ordered Sn0.25Si0.25Ge0.5 (space group P3m1, no. 156), (11-20) face, d_slab = 6.2 Å, hydrogen termination / PBE / calculated band gap: 1.89 eV
Cu2GeTe3 (space group Imm2, no. 44) / rev-vdW-DF2 / calculated band gap: 0.00 eV
ordered CdS0.25Se0.75 (space group Cm, no. 8), (010) face, film thickness 4.3 Å / revPBE+D3(BJ) / calculated band gap: 2.50 eV
indium gallium aluminum arsenide (InGaAlAs3) (space group Imm2, no. 44), (100) face, film thickness 4.1 Å / HSE06@PBE / calculated band gap: 2.14 eV
rock-salt BaSe (space group Fm-3m, no. 225), (001) face, film thickness 6.6 Å / PBEsol / calculated band gap: 1.98 eV; vs measured: bulk BaSe (Fm-3m): band gap = 3.6 eV
Mg3S2Te (space group P31m, no. 157) / HSE06@PBE / calculated band gap: 3.11 eV
Al2GaPAs2 (space group Imm2, no. 44), (100) face, film thickness 9.9 Å / PBE / calculated band gap: 0.78 eV
potassium yttrium sulfide (KYS2) (space group R-3m, no. 166) / PBE / calculated band gap: 2.36 eV; vs measured: KYS2 (R-3m): band gap = 4.01 eV (doped, band edge in photoluminescence excitation)
sodium lithium gallium arsenide (Na2LiGaAs2) (space group Cmce, no. 64) / HSE06@PBE / calculated band gap: 1.28 eV
ordered Ga0.5Al0.5Sb (space group P3m1, no. 156), (11-20) face, film thickness 4.3 Å / HSE06@PBE / calculated band gap: 1.96 eV
CsRbB2C14 (space group Imm2) / PBEsol (remark: doubtful) / calculated band gap: 0.46 eV
YScTaNbO8 (space group P2, no. 3) / HSE06 / calculated band gap: 5.26 eV
In2AlN3 (space group Cmc21) / HSE06@PBE / calculated band gap: 2.00 eV
potassium tantalum niobium oxide (K2TaNbO6) (space group Fm-3m, no. 225) / B3LYP / calculated band gap: 3.42 eV; vs measured: KTa0.5Nb0.5O3 (alloy): band gap = 3.6 eV
wurtzite CdS (space group P63mc) / HSE06@PBE / calculated band gap: 2.11 eV; vs measured: band gap = 2.41 eV (wurtzite, direct)
wurtzite MgTe (space group P63mc, no. 186), (11-20) face, film thickness 6.9 Å / r2SCAN / calculated band gap: 3.22 eV; vs measured: bulk MgTe (β, wurtzite, P63mc): band gap = 3.49 eV (direct)
ordered Hf0.5Zr0.5O2 (space group P21/m, no. 11), (010) face, film thickness 5.4 Å / PBE0@PBE / calculated band gap: 5.76 eV
ordered Al0.5In0.5N (space group P4/mmm, no. 123), (110) face, film thickness 6.6 Å / HSE06@PBE / calculated band gap: 1.22 eV; vs measured: Al0.5In0.5N (alloy, wurtzite, P63mc): optical gap = 2.56 eV (film, sputtered on sapphire, degenerate n-type 10^20-10^21 cm-3, Burstein-Moss shifted)
thortveitite-type Mg2As2O7 (space group C2/m, no. 12), (110) face, film thickness 10.3 Å / PBE+D3(BJ) (remark: doubtful: the cells may differ in a second way, such as a distortion that only some of them made, so their differences needn't come from the stated change) / calculated band gap: 3.00 eV
ordered Sc0.5Al0.5N (space group Cm, no. 8) / PBE / calculated band gap: 2.89 eV
thortveitite (Sc2Si2O7) (space group C2/m, no. 12), (110) face, film thickness 15.2 Å / HSE06 / calculated band gap: 6.13 eV
indium gallium aluminum arsenide (InGaAl3As5) (space group Imm2, no. 44), (100) face, film thickness 4.1 Å / PBEsol+D3(BJ) / calculated band gap: 1.56 eV
W3S3TeSe2 (space group Cm), sheet, 1 layer / HSE06@PBE / calculated band gap: 2.09 eV
Be-Ga compound Be3Ga (space group P-6m2, no. 187) / LDA / calculated band gap: 0.00 eV